Calculated properties

Sr2FeTiO6 [Fm-3m] by r2SCAN+U → formation enthalpy -2.81 eV/atom
Rh5Be4Ge [R-3m] by r²SCAN → formation enthalpy -0.67 eV/atom
PbCu(OH)4·H2O [P1] by r²SCAN → formation enthalpy -0.99 eV/atom
KCrPO4 [Pmn21] by r2SCAN+U → formation enthalpy -2.36 eV/atom
AgNi3O4 [Cmmm] by r2SCAN+U → formation enthalpy -0.89 eV/atom
Pb2ZnWO6 [R3] by r²SCAN → formation enthalpy -1.79 eV/atom
Heusler MnCoGa2 [Fm-3m] by r²SCAN → formation enthalpy -0.13 eV/atom
PbMn2O4 [Ama2] by r²SCAN → formation enthalpy -1.79 eV/atom
BaVO3 [P21/m] by r2SCAN+U → formation enthalpy -2.88 eV/atom
Mn3OsH [P63/mmc] by r²SCAN → formation enthalpy -0.03 eV/atom
ZnPdPt2O6 [Cmmm] by r²SCAN → formation enthalpy -0.86 eV/atom
Rb2LiBr3 [Cmcm] by r2SCAN+rVV10 → formation enthalpy -1.90 eV/atom
KNa3H4 [Pm-3m] by r²SCAN → formation enthalpy -0.24 eV/atom
W2CoBe2 [Immm] by r²SCAN → formation enthalpy -0.12 eV/atom
Zr7Cu2Te2 [C2/m], no spin by r²SCAN → formation enthalpy -0.43 eV/atom
CdF2 [P63/mmc] by HSE → formation enthalpy -2.11 eV/atom [measured: CdF2 (Fm-3m): formation enthalpy = -700 kJ/mol (298 K, thermochemical tables)]